DFT results

Zn7CdTe8 in P3m1, In-for-Zn substitution (InZn) (site 5 of 7), 1 of 21 replaced
functional: DFT (r2SCAN)
calculated widest gap near the Fermi level: 1.102 eV
calculated gap between filled and empty levels: 0.000 eV

ZnCu2SiS3Se in Cm
functional: DFT (PBEsol)
mean electron effective mass: 0.17 electron masses

Al5NiLa3 in P31m
functional: DFT (PBEsol)
density of states within about 0.4 eV of the Fermi level: 0.682 states/eV per atom

HgMnK2Cl6(110) in P-1, 7.2 Å thin film
functional: r2SCAN+rVV10
remark: not the ground state
ionization potential: 6.45 eV

Ga4Ti2Ca(100) in I4/mmm, 6.8 Å thin film
functional: hybrid DFT (HSE06)
calculated band gap: 0.00 eV

Bi3ScSe6(010) in P2_1/m, 8.0 Å thin film
functional: hybrid DFT (HSE06)
electron affinity: 4.19 eV

Ba2CdTeO6 in R-3, neutral O vacancy, 30-atom cell
functional: hybrid DFT (HSE06)
largest shift of a host atom: 0.275 Å

AuSrP, (100) thin film, thickness t ≈ 8 Å (ordered-cell indices)
functional: MS1
calculated band gap: 0.00 eV

AlY3N in Pm-3m
functional: DFT (LDA)
reflectance at 589 nm: 59.30 %
refractive index at 589 nm: 4.138
extinction coefficient at 589 nm: 3.778
refractive index at 193 nm: 1.295
extinction coefficient at 193 nm: 1.715

Ga2InRhSc4(10-10) in R-3m, 5.5 Å thin film
functional: PET-OMat-S (machine-learned potential)
surface energy: 1.15 J/m²

InFe7N2 in Fm-3m, Zn-for-In substitution (ZnIn), 1 of 4 replaced
functional: DFT (r2SCAN)
substitution energy: -0.63 eV

cubic perovskite FeSrO3
functional: r2SCAN+rVV10
density of states within about 0.4 eV of the Fermi level: 0.164 states/eV per atom
spin polarisation near the Fermi level: 11.53 %
largest spin moment on one atom: 3.298 μB
observed: ordered moment = 2.7 μB (perovskite, for Fe, 77 K, helical spin structure)

Sn5S6 in C2/m, (010) surface, 11.2 Å film
functional: r2SCAN+rVV10
calculated smallest direct gap: 0.663 eV

ZnMgO2 in P4/nmm, Cu-for-Zn substitution (CuZn), 1 of 8 replaced
functional: DFT (PBEsol)
calculated widest gap near the Fermi level: 0.713 eV
calculated gap between filled and empty levels: 0.277 eV
observed: ZnMgO2 (alloy, P63mc): band gap = 4.5 eV (film)

Ag3CuSi2Se6 in P1
functional: DFT (r2SCAN)
density: 5.426 g/cm³
mean distance to the nearest neighbour: 2.369 Å
lattice constant a: 6.988 Å
lattice constant b: 7.086 Å
lattice constant c: 7.136 Å
mean distance from Cu to its 4 nearest neighbours: 2.418 Å

Sc3SeS2(100) in Immm, 7.4 Å thin film
functional: HSE12s
calculated band gap: 0.00 eV